Calculations on Hg2MgSTe2 (space group Imm2) (+2% uniaxial strain along [100]) with DFT-PBEsol yield a volume per atom of 30.6 Å^3/atom.
Calculations on rock-salt CdS (space group Fm-3m) (+3% biaxial strain in the (001) plane) with DFT-PBEsol yield a volume per atom of 20.5 Å^3/atom. As measured, unstrained CdS (F-43m) has a volume of 24.81 Å³/atom (diffraction).
With DFT-PBEsol, we obtain for K2O6SbTa (space group P4/mmm, #123) a volume per atom of 12.6 Å^3/atom.
Calculations on BiNaNbO6Sn (space group F-43m, #216) with DFT-PBEsol yield a volume per atom of 14.2 Å^3/atom.
Calculations on BaNi8Sn2Zr (space group Cmmm, #65) with DFT-PBE yield a volume per atom of 15.9 Å^3/atom.
With rigid-ion Morse (force field), we obtain for BaO6SrTi2 (space group Pm, #6) (remark: doubtful) a volume per atom of 12.4 Å^3/atom.
Calculations on C3Si2Ta (space group P3m1, #156) with PET-OMat-S (machine-learned potential) yield a volume per atom of 11.7 Å^3/atom.
With PET-OMat-S (machine-learned potential), we obtain for alpha-N4Si3 a volume per atom of 10.7 Å^3/atom. Experimentally, it has a volume of 10.49 Å³/atom (diffraction).